demicheleite-(Cl) (bismuth sulfochloride) by HSE06@PBE → calculated maximum bandgap in the neighbourhood of the Fermi energy 2.507 eV, calculated highest occupied to lowest unoccupied eigenvalue gap 2.507 eV; vs expt.: band gap = 1.89 eV (experimental value quoted from Springer Materials)
InN (indium nitride) by HSE06 → calculated maximum bandgap in the neighbourhood of the Fermi energy 0.564 eV, calculated highest occupied to lowest unoccupied eigenvalue gap 0.564 eV; vs expt.: band gap = 0.7 eV (300 K, direct)
trigonal ordered Mg0.5Zn0.5O (space group No. 156), neutral point defect V(O) (next to 3 Mg and 1 Zn), 36-atom cell by PBEsol → calculated maximum bandgap in the neighbourhood of the Fermi energy 1.679 eV, calculated highest occupied to lowest unoccupied eigenvalue gap 1.679 eV; vs expt.: Mg0.5Zn0.5O (alloy): band gap = 4.5 eV (film)
trigonal Sn3SSeTe (space group No. 156), neutral point defect Se(i), 24-atom cell by HSE06 → calculated maximum bandgap in the neighbourhood of the Fermi energy 0.244 eV, calculated highest occupied to lowest unoccupied eigenvalue gap 0.244 eV
rhombohedral ordered Mg0.4Zn0.6S (space group No. 160) by PBE0 → calculated maximum bandgap in the neighbourhood of the Fermi energy 4.255 eV, calculated highest occupied to lowest unoccupied eigenvalue gap 4.255 eV
Al2O3 (space group R-3) by HSE06 → calculated maximum bandgap in the neighbourhood of the Fermi energy 7.489 eV, calculated highest occupied to lowest unoccupied eigenvalue gap 7.489 eV; vs expt.: Al2O3 (α (corundum), R-3c): band gap = 9.0 eV (approximate value)
monoclinic WO3 (tungsten trioxide) (space group No. 14) by PBE → calculated maximum bandgap in the neighbourhood of the Fermi energy 1.292 eV, calculated highest occupied to lowest unoccupied eigenvalue gap 1.292 eV; vs expt.: WO3 (phase not stated): band gap = 2.8 eV (orthorhombic)
triclinic NbOI2 (niobium oxide diiodide) (space group No. 1) by r²SCAN0 → calculated maximum bandgap in the neighbourhood of the Fermi energy 2.761 eV, calculated highest occupied to lowest unoccupied eigenvalue gap 2.761 eV; vs expt.: NbOI2 (C2): optical gap = 1.74 eV (nanostructure, 100 nm, optical absorption)
monoclinic ordered ScGa0.5Al0.5O3 (space group No. 8) by optB88-vdW → calculated maximum bandgap in the neighbourhood of the Fermi energy 2.874 eV, calculated highest occupied to lowest unoccupied eigenvalue gap 2.874 eV
trigonal GaBP2 (space group No. 156) by PBE (remark: doubtful) → calculated maximum bandgap in the neighbourhood of the Fermi energy 0.428 eV, calculated highest occupied to lowest unoccupied eigenvalue gap 0.428 eV
trigonal Hf2ZrSe6 (space group No. 164), point defect S(Se) (site 2 of 3), 1 in 24 by HSE06@PBE → calculated maximum bandgap in the neighbourhood of the Fermi energy 0.945 eV, calculated highest occupied to lowest unoccupied eigenvalue gap 0.945 eV
LiHS (space group Pmc21), neutral S vacancy (site 2 of 2), 24-atom cell by HSE06@PBE → calculated maximum bandgap in the neighbourhood of the Fermi energy 4.820 eV, calculated highest occupied to lowest unoccupied eigenvalue gap 4.820 eV
trigonal ordered HfS1.5Se0.5 (space group No. 156) by PBE+D3(BJ) → calculated maximum bandgap in the neighbourhood of the Fermi energy 0.483 eV, calculated highest occupied to lowest unoccupied eigenvalue gap 0.483 eV
monoclinic hafnium oxide, point defect W(Hf), 1 in 8 by HSE06@PBE → calculated maximum bandgap in the neighbourhood of the Fermi energy 2.850 eV, calculated highest occupied to lowest unoccupied eigenvalue gap 2.379 eV, total spin magnetic moment of the cell 2 μB, largest atomic spin magnetic moment 1.346 μB; vs expt.: undoped HfO2 (monoclinic, P21/c): band gap = 5.7 eV
monoclinic ordered W0.5Mo0.5S1.75Se0.25 (space group No. 6), neutral point defect W(Mo) (next to 6 S), 24-atom cell by PBE+D3(BJ) → calculated maximum bandgap in the neighbourhood of the Fermi energy 0.824 eV, calculated highest occupied to lowest unoccupied eigenvalue gap 0.824 eV
PbFCl-type barium hydride chloride by HSE06@PBE → calculated maximum bandgap in the neighbourhood of the Fermi energy 4.310 eV, calculated highest occupied to lowest unoccupied eigenvalue gap 4.310 eV
monoclinic Cs2LiGaH4F2 (space group No. 12) by HSE06 → calculated maximum bandgap in the neighbourhood of the Fermi energy 3.687 eV, calculated highest occupied to lowest unoccupied eigenvalue gap 3.687 eV
hexagonal ordered W0.25Mo0.75S2 (space group No. 187), point defect Br(S) (site 1 of 4), 4.17% Br by vdW-DF → calculated maximum bandgap in the neighbourhood of the Fermi energy 0.639 eV, calculated highest occupied to lowest unoccupied eigenvalue gap 0.000 eV
8H-zinc sulfide, point defect P(S) (site 4 of 4), 12.5% P by PBEsol → calculated maximum bandgap in the neighbourhood of the Fermi energy 0.791 eV, calculated highest occupied to lowest unoccupied eigenvalue gap 0.000 eV; vs expt.: undoped ZnS (8H, P63mc): band gap = 3.83 eV
trigonal ordered In0.25Ga0.75Se0.25S0.75 (space group No. 156), point defect As(Se), 1 in 4 by LDA (remark: doubtful) → calculated maximum bandgap in the neighbourhood of the Fermi energy 0.309 eV
trigonal ordered MgBr1.5I0.5 (space group No. 156) by PBE0 → calculated maximum bandgap in the neighbourhood of the Fermi energy 4.767 eV, calculated highest occupied to lowest unoccupied eigenvalue gap 4.767 eV
defect chalcopyrite ZnGa2S4 (space group I-4), Si substituting for Ga (site 1 of 2), 1 in 10 by PBEsol (remark: doubtful: the cell may not be fully relaxed) → calculated maximum bandgap in the neighbourhood of the Fermi energy 2.232 eV
monoclinic Na3AlGeSe (space group No. 9) by PBEsol → calculated maximum bandgap in the neighbourhood of the Fermi energy 0.385 eV, calculated highest occupied to lowest unoccupied eigenvalue gap 0.385 eV
2H-lead iodide, under -0.75% of biaxial strain in the (0001) plane by r2SCAN → calculated maximum bandgap in the neighbourhood of the Fermi energy 2.591 eV, calculated highest occupied to lowest unoccupied eigenvalue gap 2.591 eV; vs expt.: unstrained PbI2 (hexagonal, P-3m1): band gap = 2.3 eV (300 K, direct)